lacunar spinel GaTa4Se8: theory against experiment

Volume
- calculated, PBE: 22.26 Å³/atom
- calculated, r2SCAN: 21.89 Å³/atom
- calculated, MACE-MPA-0 (machine-learned potential): 22.46 Å³/atom
- calculated, PBEsol: 21.27 Å³/atom
- calculated, PET-OMat-S (machine-learned potential): 22.33 Å³/atom
- lab: 21.37 Å³/atom (293 K, diffraction)

Band gap
- calculated, PBE: 0.00 eV
- calculated, PBEsol: 0.00 eV
- calculated, r2SCAN+rVV10: 0.00 eV
- calculated, r2SCAN: 0.00 eV
- lab: 0.12 eV (cubic lacunar spinel, 300 K, optical conductivity)
- lab: 0.15 eV (cubic lacunar spinel (high-temperature phase), single crystal, four-probe dc resistivity)
- lab: 0.2 eV (single crystal, pristine insulating state, approximate, scanning tunnelling microscopy)

Lattice constant a
- calculated, PBEsol: 10.34 Å
- calculated, r2SCAN: 10.45 Å
- lab: 10.358 Å (293 K, diffraction)